Computed values

| Formula | Space group | Case | Theory | Remark | Result | experiment |
|---|---|---|---|---|---|---|
| delta′-NbN | - | under uniaxial strain of +1.5% in the [1-100] direction | r²SCAN | - | average transverse strain -0.348 % | - |
| Hg2Cd2Mg2Te3S3 | C2, monoclinic | - | PBEsol | - | average distance between S and its 4 nearest neighbours 2.531 Å; average distance between Te and its 4 nearest neighbours 2.787 Å | - |
| Ca4N2BrI | R-3m | - | r²SCAN | - | volume per atom 21.6 Å³ per atom | - |
| Ca2GeI6 | R-3m | - | r2SCAN+rVV10 | doubtful: it includes the strain energy of another functional's geometry | formation energy per atom -1.59 eV/atom | - |
| AgPdY2 | P4/mmm, tetragonal | (110) biaxial strain, ε = -1% | PBEsol | - | wavenumber of the lowest-lying optical phonon at the Brillouin zone centre (negative if imaginary) 81.96 1/cm | - |
| NiBaGe | P4/nmm, tetragonal | - | r²SCAN | - | ρ(300 K) 40.6 micro-ohm cm | - |
| Zn2Ge | Fm-3m, cubic | - | WC | - | formation energy per atom 0.17 eV/atom | - |
| ZnMgGe2As4 | I-4, tetragonal | - | r2SCAN-L | - | formation energy per atom -0.26 eV/atom | - |
| SeOF2 | Pca21, orthorhombic | 8 GPa | optPBE-vdW | - | calculated electronic band gap 3.58 eV | - |
| HfBaLi2O4 | I-42m, tetragonal | in the Li2BaTiO4 lattice | DD-RSH-CAM | - | calculated lowest direct band-gap energy E_dir 7.340 eV | - |
| Zr3SeS5 | R3, rhombohedral | (0001) biaxial strain, ε = -0.5% | HSE06+D3 | - | calculated electronic band gap 1.63 eV | - |
| Zn3Rh6NbHf2 | Immm, orthorhombic | - | r²SCAN | - | D(E) averaged from about 0.4 eV below to about 0.4 eV above EF 0.420 states/eV per atom; Hill shear modulus 55.69 GPa; Hill-averaged Young's modulus 153.4 GPa; maximum phonon frequency at Γ (simulation cell) 222.7 1/cm; Poisson's ratio (Voigt–Reuss–Hill average) 0.377; isotropic aggregate VP 4.909 km/s | - |
| Zn5NiO6 | C2/m | +1.5% shear strain between [100] and [010] | PBEsol | - | magnetization M 0.17 μB/atom | - |
| RbCsGeBr4 | I4mm, tetragonal | - | evGW0@r2SCAN | - | calculated electronic band gap 2.45 eV | - |
| Ni2Nb | Cmcm, orthorhombic | biaxially strained by +1.6% in the (001) plane, cell otherwise fixed | PBEsol | - | D(E) averaged from about 0.2 eV below to about 0.2 eV above EF 0.774 states/eV per atom; strain energy per atom 10.35 meV/atom; mean biaxial stress (tension positive) 7.636 GPa | - |
| Cd2Zn2SSe3 | Amm2 | - | LDA | doubtful: it includes the strain energy of another functional's geometry | formation energy per atom -0.61 eV/atom | - |
| CGe2Si5 | P3m1 | +1.5% shear strain between [11-20] and [1-100] | PBEsol | without LO-TO splitting | highest-frequency Γ mode without LO–TO splitting 626 1/cm | - |
| Co2Si3Ge | Pn-3m | - | LDA | - | B0 192 GPa | - |
| tetragonal GaAgS2 | - | under uniaxial strain of +1.5% in the [001] direction | r²SCAN | without LO-TO splitting | highest-frequency Γ mode without LO–TO splitting 356 1/cm | unstrained GaAgS2 (I-42d): highest zone-centre phonon = 368.3 cm⁻¹ (E(TO) mode) |
| HfSc2S4 | Cmmm, orthorhombic | - | r²SCAN | - | wavenumber of the lowest-lying optical phonon at the Brillouin zone centre (negative if imaginary) 102.7 1/cm | - |
| Pt6MoMg | P4/mmm, tetragonal | - | optB86b-vdW | - | formation energy per atom -0.46 eV/atom | - |
| ordered Sn0.1Si0.9 | I-4, tetragonal | - | PBEsol | doubtful | electron effective mass 0.25 m_e | - |
| SnPdLa | P-6m2, hexagonal | - | r²SCAN | - | theoretical density 7.965 g/cc; nearest-neighbor distance averaged over all atoms 2.941 Å; unit-cell parameter a 4.730 Å; lattice parameter c 3.917 Å; mean bond length between the Sn site and its 3 nearest neighbours 2.731 Å | - |
| Ti2LaSi2N | I4/mmm, tetragonal | in the LaRu2Si2N lattice | r²SCAN | doubtful: the average over energy may be far from the value at the Fermi level itself, and can even change the other way | D(E) averaged from about 0.2 eV below to about 0.2 eV above EF 0.987 states/eV per atom | - |
| Au5InGe | P4/mmm | - | r²SCAN | - | formation energy per atom -0.02 eV/atom | - |
| Ga5InB2P8 | R3m, rhombohedral | - | r²SCAN | - | volume per atom 18.7 Å³ per atom | - |
| SrMg5Te6 | C2/m | - | PBEsol | - | wavenumber of the lowest-lying optical phonon at the Brillouin zone centre (negative if imaginary) 55.24 1/cm; mean electronic dielectric constant ε∞ 8.602; n_avg (long-wavelength limit, mean over directions) 2.933 | - |
| PtTa | Pmma, orthorhombic | - | HISS | - | wavenumber of the lowest-lying optical phonon at the Brillouin zone centre (negative if imaginary) 38.50 1/cm | - |
| ordered Au4Sn0.5Si0.5 | P-42m, tetragonal | - | LDA | - | D(E) averaged from about 0.4 eV below to about 0.4 eV above EF 0.188 states/eV per atom | - |
| NbSi3C4 | R3m, rhombohedral | - | PET-OMAD-S (machine-learned potential) | without LO-TO splitting | highest-frequency Γ mode without LO–TO splitting 837 1/cm | - |
| In2Al2PAs3 | R3m | - | r²SCAN | - | formation energy per atom -0.49 eV/atom | - |
| CH4 | I-43m, cubic | 0.5 GPa | HSE06+D3 | doubtful: the pseudopotential, basis or grid may have caused an error | theoretical density 0.626 g/cc | - |